Simulation summary

Task: estimate the GLLB-SC result for ordered Al1.5Ga0.5Se3 in Cm, #8.
Answer: mh* (harmonic average over directions) 0.569 m0

Q: What does SOGGA give for wurtzite mercury sulfide in P63mc, #186?
A: The volume is 25.2 Å³ per atom.
In the lab, HgS (F-43m) shows a volume of 25.05 Å³/atom (diffraction).